Simulation summary

| Formula | Symmetry | Case | expt. | Functional | Remark | Calculated band gap [eV] |
|---|---|---|---|---|---|---|
| Al5PAs3Sb | R3m | (11-20) surface, 6.1 Å film | - | DFT (LDA) | doubtful: the gap is so narrow that the bands may be crossed or inverted | 0.11 |
| Sr | - | (10-10)-oriented film, thickness t ≈ 11 Å | - | DFT-PBEsol | - | 0.00 |
| rhombohedral CrCl3 | - | - | optical gap = 1.76 eV (single crystal, low-temperature absorbance) | rVV10 | - | 1.70 |
| Ti2SnSiO8 | I-4m2 | - | - | mBJ | - | 2.87 |